Calculated properties

According to revPBE, TiMn2 Laves phase (ε_biax = +1% in the (0001) plane) has an electronic DOS in a window of about ±0.4 eV centered on the Fermi energy of 1.349 states/eV per atom.
At the LDA level, intermetallic Cd3Pr (space group R-3m, #166) (ε_biax = +2% in the (0001) plane) shows a calculated bandgap of 0.0 eV.
At the GFN1-xTB (tight binding) level, a sheet of Nb2Se3S (+0.75% biaxial strain in its plane) shows a calculated bandgap of 0.0 eV.
At the PBE level, Ti2CO (space group R-3m, #166) (ε_biax = -2% in the (11-20) plane) shows an electronic DOS in a window of about ±0.2 eV centered on the Fermi energy of 0.409 states/eV per atom, a strain energy Es of 11.92 meV/atom and a mean in-plane stress σ∥ (positive = tensile) of -9.909 GPa.
According to GW (G0W0 from PBE), YAlBN3 (space group P3m1, #156) has a calculated bandgap of 2.3 eV.
At the PET-OMAD-S (machine-learned potential) level, cadmium monoantimonide (CdSb) (space group Pbca, #61) shows a mean atomic volume of 28 Å^3/atom. In the lab, CdSb (Pbca) shows a volume of 28.46 Å³/atom (diffraction).
According to PBE, intermetallic FeRhNi2 (space group Fm-3m, #225) (in the FeCoNi2 lattice) (remark: doubtful: the run may have ended in a false, metastable or unconverged electronic or spin state) has a magnetization M of 0.0 μB/atom.
At the RPBE level, cubic rubidium germanium triiodide shows a Voigt–Reuss–Hill shear modulus of 8.63 GPa, a Young's modulus E in the Hill approximation of 21.78 GPa, an elastic stiffness constant C11 of 33.32 GPa, an elastic stiffness constant C12 of 6.25 GPa and an elastic stiffness constant C44 of 6.33 GPa.
According to PET-OMat-S (machine-learned potential), CaMgAsI (space group Pmm2) has a Voigt–Reuss–Hill shear modulus of 4.98 GPa, a Young's modulus E in the Hill approximation of 13.93 GPa, a Poisson's ratio (Voigt–Reuss–Hill average) of 0.398, an isotropic aggregate VP of 3.156 km/s, a polycrystalline transverse sound velocity of 1.298 km/s and a Debye characteristic temperature from elastic data of 130.8 K.
According to SevenNet-l3i5 (machine-learned potential), Zn4GeSiO8 (space group I-4) has a bulk modulus B0 of 125 GPa.
According to PBEsol, Ba2SrSn3O9 (barium strontium tin oxide) (space group P2/m, #10) (in the Ba2SrTi3O9 lattice) has a conduction-band effective mass of 0.25 mₑ.
At the GW (G0W0 from PBE) level, LiBiO2 (lithium bismuth oxide) (space group R-3m, #166) shows a calculated bandgap of 1.8 eV.
According to LDA, cubic barium metatitanate (remark: doubtful: it includes the strain energy of another functional's geometry) has an energy relative to the P4mm phase of -0.09 meV/atom.
According to PBEsol, PbGe (lead germanide) (space group P63mc, #186) has a lattice constant a of 4.454 angstrom, a c-axis lattice parameter of 7.332 angstrom, a mass density of 7.378 g/cm³ and an average nearest-neighbor distance ⟨dNN⟩ of 2.731 angstrom.
According to PBE, aluminium trifluoride (AlF3) (space group Cmcm, #63) has a mean atomic volume of 13 Å^3/atom. Experimentally, AlF3 (Cmcm) has a volume of 12.36 Å³/atom (diffraction).
At the r2SCAN level, CuRuRhNiAl4 (space group Pmm2, #25) shows a longest Cu bond length in the first coordination shell of 2.991 angstrom.
At the MACE-MPA-0 (machine-learned potential) level, L10 NiFe (space group P4/mmm, #123) (ε_[001] = +1%, uniaxial) shows a strain energy Es of 0.803 meV/atom and a uniaxial stress (+ tensile, − compressive) of 2.269 GPa.
At the r2SCAN level, Sr3NiRhO6 (strontium nickel rhodium oxide) (space group R-3c, #167) shows a magnetization M of 0.2 μB/atom.
At the HSE06 level, MgCoO2 (space group R-3m) (at 6 GPa) shows a largest local magnetic moment (spin contribution) of 2.614 μB.
At the PBEsol level, Ti2SiGe3 (space group C222, #21) (ε_biax = -1% in the (001) plane) shows a longest Ge bond length in the first coordination shell of 3.284 angstrom and an out-of-plane strain ε⊥ for the (001) orientation of 0.344 %.
At the PET-MAD-S 1.6 (machine-learned potential) level, InGaAl2Sb4 (indium gallium aluminum antimonide) (space group P-4m2, #115) shows a formation energy of -0.2 eV/atom.
At the PW91 level, hcp nickel (ε_biax = -2.4% in the (11-20) plane) (remark: without LO-TO splitting) shows a highest phonon wavenumber at q = 0 (without LO–TO splitting) of 292 1/cm.
At the r2SCAN level, Sr2Sc2CAs2 (space group P-6m2) (remark: doubtful) shows an electronic DOS in a window of about ±0.2 eV centered on the Fermi energy of 0.118 states/eV per atom.
According to PBE+SOC, a 2D sheet of germanium(II) telluride (GeTe) has a CBM depth below vacuum of 3.4 eV.